Computed values

WN in Pnma by PET-OMAD-S (machine-learned potential) => incompressibility 354 GPa [experiment: WN (P-6m2): bulk modulus 342 GPa (powder, hydrostatic volume compression)]
NbWIrCu in Pmm2 by DFT (PBEsol) => incompressibility 269 GPa
Y₃SeP₂ in Immm by r2SCAN meta-GGA => incompressibility 89 GPa
Mg₆RhIn₂ in P-62m by MACE-MPA-0 (machine-learned potential) => incompressibility 43 GPa
ZnAl3 in Cmmm by MACE-MPA-0 (machine-learned potential) => incompressibility 73 GPa
KAg3TiSe4 in P-43m by GAM => incompressibility 22 GPa
Ba2BiSbO5 in P21 by HSE06 hybrid DFT => incompressibility 43 GPa
CdHg₂Zn₃S₆ in P3m1 by DFT (PBEsol) => incompressibility 67 GPa
In₃BSb₄ in I-42m by MACE-MPA-0 (machine-learned potential) => incompressibility 48 GPa
Na₂InAlSe₃S in P1 by DFT (PBEsol) => incompressibility 27 GPa
HfV₃O₈ in Immm by DFT (PBEsol) => incompressibility 236 GPa
BaSr3Pd4Ag2 in C2 by DFT (PBEsol) => incompressibility 61 GPa
Nb₂W in I4/mmm by DFT (PBEsol) => incompressibility 222 GPa
CoFeSb in P4/nmm by DFT (PBEsol) => incompressibility 112 GPa
Ni₆FeSb in Cmmm by DFT (PBEsol) => incompressibility 205 GPa
NbTiMo2 in F-43m by PET-OMAD-S (machine-learned potential) => incompressibility 188 GPa
Sc₂Ru₃Ga in Cmmm by DFT (PBEsol) => incompressibility 176 GPa
SrTa₂S₆ in P-31m by MACE-MPA-0 (machine-learned potential) => incompressibility 44 GPa
Co₃Ni₂ in C2/m by PET-OMat-S (machine-learned potential) => incompressibility 174 GPa
TaNbPdNi in P4mm by DFT (PBEsol) => incompressibility 217 GPa
HfAu₂ in I4/mmm by DFT (PBEsol) => incompressibility 179 GPa
MgMnNi₄Au₂N₂ in I4/mmm by DFT (PBEsol) (remark: not the ground state) => incompressibility 195 GPa
Rb₂AgAuSe₂ in P-6m2 by DFT (PBEsol) => incompressibility 35 GPa
Ti2TaNbRu4 in P4/mmm by DFT (PBEsol) => incompressibility 250 GPa